Simulation summary

BEEF-vdW run on EuKSiS₄ (P2₁) finished: lattice constant a = 6.689 Å, lattice constant b = 6.757 Å, lattice constant c = 8.740 Å, cell angle β = 107.39 degrees
r2SCAN meta-GGA run on Sc₂Cu₂Sr₃O₅S₂ (I4/mmm) finished: lattice constant a = 4.072 Å, lattice constant c = 25.923 Å [experimental value: a = 4.076, c = 25.985 Å (diffraction)]